DFT results

cubic CuInRhZr in F-43m, No. 216, (110) face, 4.5 Å thick film by WC -> density of states within about 0.2 eV of the Fermi level 1.228 states/eV per atom
rhombohedral titanium ditelluride (TiTe2) in R-3m, No. 166 by HSE06+D3(BJ) -> calculated band gap 0.0 eV; vs observed: TiTe2 (P-3m1): band gap = 0 eV (metallic, no gap)